Computed values

* Be2GeSiAs2P2 (space group P1): SCAN volume 18 Å³/atom
* orthorhombic CaCoOS (space group No. 36): DFT-HSE06 theoretical widest gap near the Fermi level 3.243 eV, theoretical gap between filled and empty levels 3.243 eV, largest spin moment on one atom 2.443 μB [experiment: CaCoOS (P63mc): ordered moment 2.72 μB (for Co, 8 K, neutron powder diffraction)]